First-principles data

Lu (R-3m)
functional: r2SCAN
log moment slope with log volume: 0.35
hydrostatic bulk modulus: 46.2 GPa
experiment: Lu (P63/mmc): bulk modulus 47.6 GPa (CRC handbook value)